First-principles data

1. InLiMgPb3 (space group C2): r2SCAN meta-GGA theoretical density 8.04 g cm⁻³, E_coh per atom 2.46 eV/atom, density of states at the Fermi level 0.31 per eV per atom
2. Y2Zn17 (space group R-3m): r2SCAN meta-GGA net magnetic moment μ 0.00 Bohr magnetons per atom
3. Mn4ThZr (space group Cmc21): r2SCAN meta-GGA enthalpy of formation -0.05 eV/atom
4. Si2TcTi (space group Pmc21): r2SCAN meta-GGA net magnetic moment μ 0.00 Bohr magnetons per atom
5. brownmillerite In2O5Sr2 (space group Ima2): r2SCAN meta-GGA theoretical density 5.74 g cm⁻³, formation energy ΔEcp relative to the most competing phases 47 meV per atom, E_coh per atom 4.87 eV/atom
6. CuSe2Tl (space group I-42d): DFT (PBE) net magnetic moment μ 0.00 Bohr magnetons per atom
7. O10Pd5Rb2 (space group C2/m), no spin: r2SCAN meta-GGA enthalpy of formation -0.73 eV/atom
8. CdO14P4V2 (space group P-1): r2SCAN+U (remark: the magnetic order is undecided) highest magnetic moment on any atom 1.53 μ_B, saturation magnetisation μ_0M_s 0.19 T, energy gain of the FM state over the most stable alternative spin configuration 0.0 meV per magnetic atom
9. Li3ScF6 (space group C2): r2SCAN meta-GGA enthalpy of formation -3.55 eV/atom
10. BiO6RuTi (space group P312): r2SCAN meta-GGA net magnetic moment μ 0.00 Bohr magnetons per atom
11. CuMnF6 (space group P-1), element: Li: r2SCAN+U average lithium insertion voltage 4.68 V, theoretical specific capacity for lithium insertion 112 mAh/g
12. AgSH (space group Aem2): r2SCAN meta-GGA theoretical density 4.07 g cm⁻³, formation energy ΔEcp relative to the most competing phases 4 meV per atom, E_coh per atom 2.86 eV/atom
13. At6Fr2Te (space group P-3m1): r2SCAN+rVV10 theoretical density 6.98 g cm⁻³, formation energy ΔEcp relative to the most competing phases 43 meV per atom
14. AgCsO4W (space group I-4): r2SCAN+rVV10 theoretical density 5.48 g cm⁻³, E_coh per atom 5.26 eV/atom
15. Ba2Br4Cs3Sb (space group R-3m): r2SCAN+rVV10 theoretical density 4.14 g cm⁻³, formation energy ΔEcp relative to the most competing phases 40 meV per atom, E_coh per atom 3.48 eV/atom
16. AgHgAsS3 (space group Cc): r2SCAN+rVV10 theoretical density 6.05 g cm⁻³, formation energy ΔEcp relative to the most competing phases 2 meV per atom, E_coh per atom 2.90 eV/atom; vs experiment: density = 6.11 g/cm³ (laffittite)
17. Y2Mn3O6 (space group P-1): r2SCAN+U theoretical density 4.85 g cm⁻³, formation energy ΔEcp relative to the most competing phases 109 meV per atom
18. Co3Al2Si (space group P-3m1): DFT (PBE) volume 11.3 Å^3/atom
19. CuO8Pt5 (space group P-4m2): DFT (PBEsol) theoretical density 11.45 g cm⁻³, density of states at the Fermi level 0.77 per eV per atom
20. tetragonal AsCu3S4: the RPA on formation and cohesion (on PBEsol's orbitals) formation energy E_f at the RPA level -0.26 eV/atom, RPA cohesive energy 3.17 eV/atom; vs experiment: AsCu3S4 (phase not stated): formation enthalpy = -172.2 kJ/mol (298 K, EMF)
21. AgCl2Cs (space group C2/c): r2SCAN meta-GGA enthalpy of formation -1.46 eV/atom
22. Cu4KSe3 (space group P4/mmm): rev-vdW-DF2 computed bandgap 0.00 eV; vs experiment: band gap = 0 eV (metallic, no gap)
23. elpasolite F6NaRb2Y (space group Fm-3m): r2SCAN+rVV10 enthalpy of formation -3.62 eV/atom
24. RbLiBeF4 (space group P31c): r2SCAN meta-GGA high-frequency dielectric constant ε∞ (r2SCAN) 1.84
25. As4ClCsO6 (space group R3m): r2SCAN+rVV10 enthalpy of formation -1.46 eV/atom
26. HgO2Sr (space group P63/mcm): r2SCAN meta-GGA theoretical density 7.19 g cm⁻³, formation energy ΔEcp relative to the most competing phases 127 meV per atom, E_coh per atom 3.71 eV/atom
27. LiI (lithium iodide) (space group Fm-3m), no spin: r2SCAN+rVV10 volume 26.5 Å^3/atom; vs experiment: LiI (Fm-3m): volume = 27.00 Å³/atom (diffraction)
28. LiLa2SbN4 (space group P21/m): r2SCAN+rVV10 net magnetic moment μ 0.00 Bohr magnetons per atom
29. Ni7O8 (space group Fm-3m): PBE+U theoretical density 5.96 g cm⁻³
30. AuKTe (space group P-6m2): HSE06 hybrid DFT computed bandgap 0.00 eV
31. Ge2KRh3Sb (space group I4/mmm), no spin: r2SCAN+rVV10 enthalpy of formation -0.41 eV/atom
32. Rb2MnO3 (space group C2/c): PBE+U enthalpy of formation -1.67 eV/atom